Simulation summary

Task: estimate the rev-vdW-DF2 result for Al1 B1 N2 [Pm, no. 6] ((100) in-plane biaxial strain of +0.75%).
Answer: energy relative to the unstrained structure 0.921 meV/atom and mean in-plane stress σ∥ (positive = tensile) 2.098 GPa

Q: What does HSE06 hybrid DFT give for D03 triiron silicide (remark: doubtful)?
A: The mean atomic volume is 12.0 Å^3/atom.
Experimentally, it has a volume of 11.24 Å³/atom (diffraction).

Task: estimate the HISS result for Ag1 Fe2 I1 O6 [R3, no. 146] (remark: without LO-TO splitting).
Answer: ω_max(Γ) 761 cm-1

Q: What does GGA-PBEsol give for Au3NbTe4 [P-43m] (-2% biaxial strain in the (110) plane) (remark: doubtful)?
A: The orientationally averaged electronic relative permittivity εr,∞ is 11.87 and the zero-frequency electronic refractive index (directional average) is 3.445.

Q: What does AM05 give for barium hexafluorogermanate [Fm-3m, no. 225] (cell parameters taken from BaSnF6)?
A: The calculated band gap Eg is 6.06 eV.

Task: estimate the MACE-MPA-0 (machine-learned potential) result for Na3LiTe2 [P-4m2] (remark: without LO-TO splitting).
Answer: ω_max(Γ) 234 cm-1

Task: estimate the WC result for Pd1 Te4 Ti1 [P-3m1, no. 164] (remark: doubtful: it includes the strain energy of another functional's geometry).
Answer: enthalpy of formation -0.48 eV/atom

Task: estimate the GGA-PBEsol result for L1₂-ordered Pt3Ag (remark: doubtful).
Answer: average vF 4.042 10⁵ m/s

Q: What does r2SCAN meta-GGA give for ordered In0.25Ga0.75N [Amm2, no. 38] ((001) in-plane biaxial strain of +1%)?
A: The maximum first-shell In–neighbour separation r_max is 2.125 angstrom and the ε⊥ (normal to the (001) plane) is -1.139 %.

Task: estimate the PET-OMAD-S (machine-learned potential) result for MgLi2SiSe4 [I-42m].
Answer: min. optical phonon freq. at Γ (imag. as negative) 66.73 cm-1

Q: What does r2SCAN meta-GGA give for Al1 B1 Sb2 [P-4m2, no. 115] (remark: doubtful: the gap is so narrow that the bands may be crossed or inverted)?
A: The calculated band gap Eg is 0.12 eV.

Q: What does GGA-PBEsol give for γ′-Ni3Ga?
A: The DOS near EF (about ±0.4 eV) is 1.015 states/eV per atom, the spin polarization around the Fermi energy is -27.29 %, the max. Γ phonon freq. (computed cell) is 298.1 cm-1 and the largest on-site spin moment is 0.276 μ_B.

Q: What does r2SCAN meta-GGA give for Fe1 Rb1 Te2 [C2/c, no. 15]?
A: The harmonic average of the effective mass of holes over crystal directions is 0.801 m_e, the max. Γ phonon freq. (computed cell) is 246.2 cm-1 and the largest on-site spin moment is 3.409 μ_B.

Q: What does r2SCAN meta-GGA give for C1 Ga2 S1 [I-42d, no. 122]?
A: The density is 4.830 g/cm^3, the mean nearest-neighbour distance is 2.086 angstrom, the lattice parameter a is 5.072 angstrom, the c-axis length is 9.810 angstrom and the mean distance d_avg of the 2 nearest atoms from the Ga site is 1.977 angstrom.

Q: What does SOGGA11 give for ordered LiIn0.5Ga0.5Se2 [I-4, no. 82] (uniaxial strain ε = +1% along [001])?
A: The orientationally averaged electronic relative permittivity εr,∞ is 5.076, the zero-frequency electronic refractive index (directional average) is 2.253 and the ne − no is 0.080.

Q: What does SCAN+rVV10 give for As1 Au1 Ba2 [R-3m, no. 166]?
A: The calculated minimum direct energy gap is 0.715 eV.

Q: What does r2SCAN+SOC give for Nb1 Pt3 S8 [P-3m1, no. 164]?
A: The DOS near EF (about ±0.4 eV) is 0.307 states/eV per atom.

Task: estimate the GGA-PBEsol result for gamma-molybdenum monocarbide ((10-10) in-plane biaxial strain of +2%).
Answer: calculated band gap Eg 0.00 eV
Experiment gives unstrained MoC (phase not stated) a band gap of 0 eV (a metal, no gap).

Task: estimate the MACE-MPA-0 (machine-learned potential) result for Be1 Cd2 Se8 Zn5 [R3m, no. 160].
Answer: C44 17.67 GPa, Poisson's ratio (Hill) 0.323, longitudinal sound speed in the polycrystalline material 4.047 km s⁻¹, polycrystalline transverse sound velocity 2.070 km s⁻¹ and Debye temperature from elastic constants 238.1 K

Task: estimate the GGA-PBEsol result for Ni2 O6 Sb1 Sc1 [R3, no. 146] ((11-20) in-plane biaxial strain of -1%) (remark: not the ground state; without LO-TO splitting).
Answer: ω_max(Γ) 673 cm-1
In the lab, unstrained Ni2 O6 Sb1 Sc1 (R3) shows a highest zone-centre phonon of 723 cm⁻¹ (polycrystal, unpolarised Raman).

Q: What does AM05 give for ordered Hg0.5Zn0.5S0.5Se0.5 [P3m1, no. 156] ((0001) in-plane biaxial strain of +3%)?
A: The calculated band gap Eg is 0.00 eV.

Task: estimate the rVV10 result for ordered Hf0.5Ti0.5Te3 [Pm, no. 6] (remark: without LO-TO splitting).
Answer: ω_max(Γ) 234 cm-1

Task: estimate the GGA-PBEsol result for Hf3 Pt1 Rh2 [P4/mmm, no. 123].
Answer: Drude plasma energy ħω_p averaged over directions 6.157 eV, bare in-plane plasma frequency ωp,ab 6.462 eV, unscreened plasma frequency along c 5.497 eV, direction-averaged ρλ 7.293 10⁻¹⁶ Ω m², (ρλ)_ab 6.637 10⁻¹⁶ Ω m² and c-axis resistivity scaling figure of merit (ρ0λ) 9.093 10⁻¹⁶ Ω m²

Q: What does r2SCAN meta-GGA give for CsAcSe2 [P63/mmc] (-0.8% biaxial strain in the (11-20) plane)?
A: The calculated minimum direct energy gap is 2.980 eV.